Calculated properties

Compound	Space group	System	Theory	Remark	Theoretical band gap [eV]	expt.
α-quartz silica	-	under biaxial strain of +1% in the (0001) plane, other dimensions fixed	DFT-HSE06	-	7.63	unstrained SiO2 (α-quartz, P3121): band gap = 8.9 eV
ordered CoGe0.4Si0.6	P4/mmm, #123	(001) plane strained biaxially by -0.5%	DFT-PBE	-	0.00	-
ordered HfGe0.5Si0.5O4	Cmm2, #35	-	DFT-r2SCAN	-	3.45	-
orthorhombic MgSiN2	Pna21	+2.4% biaxial strain in the (010) plane	DFT-PBEsol	-	3.78	unstrained MgSiN2 (wurtzite-type superstructure, orthorhombic, Pna21): band gap = 5.6 eV (powder, X-ray absorption and emission spectroscopy)
In3PSb2	I-4m2	+1% biaxial strain in the (001) plane	B3LYP	-	0.28	-
Hf3Si3N8	R3, #146	-	HSE06@PBE	-	4.09	-
ordered ZrSn0.5Ge0.5O4	Cmm2, #35	-	DFT-HSE06	-	4.28	-
ordered PbSnSTe0.5Se0.5	Pmm2, #25	-	DFT-HSE06	doubtful: the step to a band edge, which was taken from another method's bands, may not hold here	0.41	-
Ti3IrSi4	Pm, #6	(001) plane strained biaxially by +0.5%	DFT-r2SCAN	-	0.00	-
ordered Sn0.25Si0.75	P-4m2, #115	(110) plane strained biaxially by -1%	DFT-HSE06	-	0.75	-
Ca2MgPbGe2	P-4m2, #115	P-4m2 ordering, 100% unlike pairs	r²SCAN+SOC	-	0.00	-
AlBAs2	P-3m1, #164	-	DFT-HSE06	-	0.00	-
Ag2Sc2TeSe3	Fmm2	-	DFT-HSE06	-	2.13	-
hexagonal diamond Si	P63/mmc	-	HSE06@PBE	-	0.94	band gap = 1.2 eV (4-layer polytype, optical transmission)
ordered AlP0.5As0.5	P-4m2, #115	same cell size and shape as Ga2PAs	DFT-r2SCAN	-	1.56	-
ScTeCl	-	ultrathin sheet	DFT-PBEsol	-	2.01	-
BiTaO4	P-1	at 5 GPa	HSE06@PBE	-	4.25	BiTaO4 (P-1) at ambient pressure: band gap = 2.77 eV (powder, UV-visible diffuse reflectance)
ordered In0.5Al0.5N	Cm, #8	under uniaxial strain of -1.5% in the [100] direction	HSE06+D3(BJ)	-	2.48	In0.5Al0.5N (alloy, wurtzite, P63mc): optical gap = 2.56 eV (film, sputtered on sapphire, degenerate n-type 10^20-10^21 cm-3, Burstein-Moss shifted)
Hf3SnS8	P-3m1, #164	-	PBE0@PBE	-	2.43	-
ordered W0.5Mo0.5NBr	P-6m2, #187	-	vdW-DF-cx	-	0.00	-
Ga3AlAs4	R3m	+4.5% uniaxial strain along [1-100], other dimensions held	DFT-PBEsol	-	0.19	Ga0.75Al0.25As (alloy, F-43m): band gap = 1.81 eV (film, 300 K, direct, reflectivity)
KNaH2S2	Pm	-0.5% biaxial strain in the (001) plane	DFT-PBE	-	2.88	-
AuAg2Cu2In7	P2, #3	(001) plane strained biaxially by -1%	DFT (LDA)	-	0.00	-
zinc-blende gallium antimonide	-	(001) plane strained biaxially by +4.5%	PW91	-	0.00	unstrained GaSb (F-43m): band gap = 0.67 eV
In4AlN2Sb3	R3m, #160	-	HSE06+D3(BJ)	-	0.00	-
ordered Sc0.8Al0.1In0.1N	R-3m, #166	12 GPa	DFT-HSE06	-	1.07	-
ordered Mg0.25Cd0.25Zn0.5S	P3m1, #156	under uniaxial strain of -1.5% in the [0001] direction	PBE0@PBE	-	3.53	-
Hf2CN	R-3m, #166	under uniaxial strain of +3% in the [0001] direction	vdW-DF-cx	-	0.00	-
PbSrHf2O6	Pmm2, #25	-	WC	-	3.23	-
MgSn2O3	P21/m, #11	under uniaxial strain of +1.2% in the [010] direction	r²SCAN+rVV10	-	1.63	-
SnO (tin monoxide)	Cmc21, #36	6 GPa	PW91	-	0.90	SnO (P4/nmm) at ambient pressure: band gap = 0.7 eV
SnSiO4	Cmmm	+1% biaxial strain in the (001) plane	GW (G0W0@PBEsol)	-	3.98	-